Calculated properties

Calculations on MnNi5Cu6 in Immm (at 6 GPa) with DFT-PBEsol yield a net magnetic moment μ of 0.4 μB per atom. With DFT (r2SCAN), we obtain for Ni3Pd in I4/mmm a net magnetic moment μ of 0.7 μB per atom. When Ni0.75Pd0.25 (alloy, Fm-3m) is measured, the saturation moment per atom is 0.59 μB. With DFT (r2SCAN), we obtain for rhombohedral PbVO2 in R-3m (AFM ↑↑↓↓) a net magnetic moment μ of 0.0 μB per atom. With OFR2, we obtain for Fe2Rh5Pt in I4/mmm (+3% biaxial strain in the (001) plane, other dimensions held) a net magnetic moment μ of 1.0 μB per atom.